Simulation summary

AlB3N2P2 (space group #187)
functional: GFN1-xTB (tight binding)
remark: doubtful: the gap is so narrow that the bands may be crossed or inverted
calculated band gap: 0.10 eV

GeN8Si2Sn3 (space group #6), under biaxial strain of +2% in the (001) plane
functional: PBE0@PBE
calculated band gap: 2.91 eV

wurtzite FLi
functional: DFT (PBE)
calculated band gap: 7.61 eV
expt.: FLi (Fm-3m): band gap 13.7 eV (single crystal, optical absorption)

ordered AlSb0.5As0.5 (space group #160), under biaxial strain of -2.4% in the (0001) plane
functional: HSE06@PBE
calculated band gap: 1.08 eV

K2S3 (space group #36), under biaxial strain of +1.5% in the (001) plane
functional: DFT (PBEsol)
calculated band gap: 1.21 eV

Al2As3In (space group #156), at the lattice parameters of InAl2Sb3
functional: HSE06 hybrid DFT
calculated band gap: 0.19 eV

In2AlP2As (space group P3m1), at 1.5 GPa
functional: HSE06@PBE
calculated band gap: 1.45 eV

wurtzite CdTe (space group P63mc)
functional: DFT-LDA
calculated band gap: 0.70 eV
expt.: CdTe (wurtzite, P63mc): band gap 1.53 eV (nanostructure, micro-photoluminescence)

Sr2CaRu3O9 (space group P4/mmm)
functional: DFT (PBEsol)
calculated band gap: 0.00 eV

LaCuPCl (space group R3m)
functional: PBEsol0
calculated band gap: 3.50 eV

ordered GaSe0.5S0.5, two-dimensional crystal
functional: PBE0@PBE
calculated band gap: 3.23 eV

LaZn (space group Pm-3m)
functional: vdW-DF
calculated band gap: 0.00 eV
expt.: band gap 0 eV (B2, a metal, no gap)

MoSTe (space group R3m), +2% uniaxial strain along [1-100], other dimensions held
functional: DFT-LDA
calculated band gap: 0.44 eV

BaHf2O6Sr (space group #123), under biaxial strain of +1.6% in the (001) plane
functional: vdW-DF-cx
calculated band gap: 3.46 eV

PbSe3Ti, two-dimensional crystal
functional: rev-vdW-DF2
calculated band gap: 0.00 eV

Ba3Nb2O9Sr (space group #194), external pressure of 2 GPa
functional: DFT (PBE)
calculated band gap: 3.42 eV